First-principles data

## Sn2Si5 (Imma)
DFT-PBE results
formation energy per atom: 0.1 eV/atom

## IrTi3Si4 (Pm)
PET-OMat-S (machine-learned potential) results
min. optical phonon freq. at Γ (imag. as negative): 104.5 cm^-1

## Al4As3Sb (R3m), (0001) biaxial strain, ε = -1%
GFN1-xTB (tight binding) results
min. optical phonon freq. at Γ (imag. as negative): -29.04 cm^-1

## HfTiSr2O6 (P4/mmm)
DFT-PBE results
remark: doubtful
electron effective mass: 0.67 mₑ

## CrHfSb2 (P-3m1)
SevenNet-l3i5 (machine-learned potential) results
remark: not the ground state
average volume per atom: 22 A^3/atom

## PdSiAs (F-43m)
DFT (LDA) results
formation energy per atom: -0.2 eV/atom

## SnZrMg2O6 (I4/m)
revTPSS results
remark: doubtful: it includes the strain energy of another functional's geometry
formation energy per atom: -2.3 eV/atom

## AgNi2Rh (P3m1)
AM05 results
density of electronic states g(E) within roughly 0.2 eV on either side of the Fermi level: 1.528 states/eV per atom
mean magnitude of the group velocity on the Fermi surface: 2.080 10⁵ m/s
spin polarization P close to the Fermi level: -65.04 %
largest atomic spin magnetic moment: 0.793 μ_B

## Ni2CoFe (Pmmm)
EAM (force field) results
isotropic shear modulus μ (Hill approximation): 64.71 GPa
modulus of elasticity (Hill average): 171.4 GPa
Poisson's ratio from the Hill-averaged bulk and shear moduli: 0.324
speed of sound (longitudinal, polycrystalline): 5.357 km s⁻¹
transverse acoustic velocity v_T in polycrystalline form: 2.732 km s⁻¹
Debye temperature from elastic constants: 408.4 K

## sinoite (Si2N2O), -1% [100] uniaxial strain
DFT-PBE results
longest O bond length in the first coordination shell: 1.635 angstrom
average strain perpendicular to the loading direction: 0.220 %

## MoNi2O6 (P42/mnm)
PBE+U results
formation energy per atom: -1.4 eV/atom

## NbY (P-6m2)
DFT-r2SCAN results
formation energy per atom: 0.5 eV/atom

## TaAgCs2S4 (Fddd)
DFT-PBEsol results
remark: doubtful
electron effective mass: 2.46 mₑ

## AgAuNi2 (Pmm2)
WC results
density of electronic states g(E) within roughly 0.2 eV on either side of the Fermi level: 1.164 states/eV per atom
mean magnitude of the group velocity on the Fermi surface: 2.393 10⁵ m/s
spin polarization P close to the Fermi level: -60.61 %
largest atomic spin magnetic moment: 0.381 μ_B

## HfZr2O6 (P-3m1), at 2.5 GPa
WC results
calculated E_gap: 3.4 eV

## 3C-Ag
rVV10 results
bulk modulus B: 93 GPa
lab value: bulk modulus = 103 GPa (fcc, polycrystal)

## anti-K2NiF4-type Bi2Ca4O, -3% [001] uniaxial strain
DFT-PBEsol results
E(ε) − E(0): 6.257 meV/atom
uniaxial stress (tension positive): -2.582 GPa

## CrFeSiGe (P21)
WC results
magnetic moment per atom: 0.3 μB/atom

## zinc-blende SiGe
LAK results
calculated E_gap: 1.2 eV
lab value: Si0.5Ge0.5 (alloy, amorphous): optical gap = 1.45 eV (film, hydrogenated a-Si,Ge:H, about 50 at.% Ge, glow discharge, Tauc plot)

## AlGa3As4 (Pm), +1.5% [001]/[100] shear strain
DFT-PBE results
calculated minimum direct energy gap: 0.425 eV
lab value: Ga0.75Al0.25As (alloy, F-43m): band gap = 1.81 eV (film, 300 K, direct, reflectivity)

## Lu2Si2O7 (Fd-3m), +1% strain along the [110] axis, no transverse cell relaxation
HSE06@PBE results
calculated minimum direct energy gap: 7.323 eV
lab value: unstrained Lu2Si2O7 (C2/m): optical gap = 7.15 eV (10 K, exciton peak in synchrotron VUV luminescence excitation)

## SnSi3C4 (Cm)
PW91 results
calculated minimum direct energy gap: 2.365 eV

## Ge4S5TeSe2 (Cm)
PET-OMat-S (machine-learned potential) results
isotropic shear modulus μ (Hill approximation): 9.57 GPa
modulus of elasticity (Hill average): 26.80 GPa
Poisson's ratio from the Hill-averaged bulk and shear moduli: 0.400
speed of sound (longitudinal, polycrystalline): 3.527 km s⁻¹
transverse acoustic velocity v_T in polycrystalline form: 1.442 km s⁻¹
Debye temperature from elastic constants: 173.1 K

## γ-TaNO
SCAN results
remark: doubtful
directionally averaged hole effective mass (harmonic mean): 1.115 mₑ